Formula & Symmetry & System & Theory & Volume per atom [Å³ per atom] & measured \\
\hline
zinc-blende InP & F-43m, No. 216 & -2.25% uniaxial strain along [001] & GGA-PBEsol & 25.2 & unstrained InP (F-43m): volume = 25.41 Å³/atom (diffraction) \\
In2GaP2As & I-4m2, No. 119 & - & PET-OMAD-S (machine-learned potential) & 24.4 & - \\
Na4Cl3F & Pm-3m, No. 221 & - & GGA-PBEsol & 20.2 & - \\
HgTe & F-43m, No. 216 & at 4 GPa & Stillinger-Weber (force field) & 31.0 & HgTe (F-43m) at ambient pressure: volume = 33.50 Å³/atom (diffraction) \\
Cu3Au-type LiAu3 & - & - & PET-OMAD-S (machine-learned potential) & 15.8 & volume = 15.68 Å³/atom (diffraction) \\
hcp Mg & - & +3% biaxial strain in the (0001) plane & r²SCAN & 23.5 & unstrained Mg (P63/mmc): volume = 23.79 Å³/atom (diffraction) \\
MgCdTe2 & P-4m2, No. 115 & - & GGA-PBEsol & 33.8 & - \\
wurtzite GaN & - & +0.75% biaxial strain in the (0001) plane & PET-OMAD-S (machine-learned potential) & 11.5 & unstrained GaN (P63mc): volume = 11.52 Å³/atom (diffraction) \\
MoV2 & Fd-3m & - & GGA-PBEsol & 13.9 & - \\
diamond-cubic Ge & Fd-3m, No. 227 & at 1 GPa & GFN1-xTB (tight binding) & 24.0 & Ge (Fd-3m) at ambient pressure: volume = 22.64 Å³/atom (298 K, diffraction) \\
TiMo3 & P4/mmm & - & EAM (force field) & 15.9 & - \\
OsO2 & P42/mnm & - & GGA-PBE & 10.8 & volume = 10.75 Å³/atom (diffraction) \\
alpha-quartz SiO2 & P3121 & +1.5% biaxial strain in the (0001) plane & non-SCC DFTB (tight binding) & 12.7 & unstrained SiO2 (P3221): volume = 12.56 Å³/atom (diffraction) \\
WMo2 & I4/mmm, No. 139 & - & GGA-PBE & 15.9 & - \\
Nb & Im-3m & - & LAK & 19.3 & volume = 17.98 Å³/atom (diffraction) \\
InGaAl2P4 & I-42m, No. 121 & - & GGA-PBEsol & 21.5 & - \\
Co2HfSi2 & I4/mmm, No. 139 & - & GGA-PBEsol & 13.0 & - \\
Sr4TeS3 & Pm-3m, No. 221 & - & LDA & 28.2 & - \\
niningerite (MgS) & - & +1% biaxial strain in the (001) plane & PET-OMat-S (machine-learned potential) & 18.1 & unstrained MgS (Fm-3m): volume = 17.61 Å³/atom (diffraction) \\
Ti2InN & P6_3/mmc, No. 194 & - & r²SCAN & 14.3 & - \\
W2Ag & P-3m1, No. 164 & - & EAM (force field) & 17.0 & - \\
CdZnS2 & P-4m2, No. 115 & -1.2% biaxial strain in the (001) plane & Stillinger-Weber (force field) & 21.9 & - \\
fluorite CdF2 & Fm-3m, No. 225 & at 9 GPa & r²SCAN & 12.2 & CdF2 (Fm-3m) at ambient pressure: volume = 13.03 Å³/atom (diffraction) \\
Li3As & P63/mmc & +2% uniaxial strain along [0001] & PBEsol+D3(BJ) & 14.9 & unstrained Li3As (P63/mmc): volume = 16.27 Å³/atom (diffraction) \\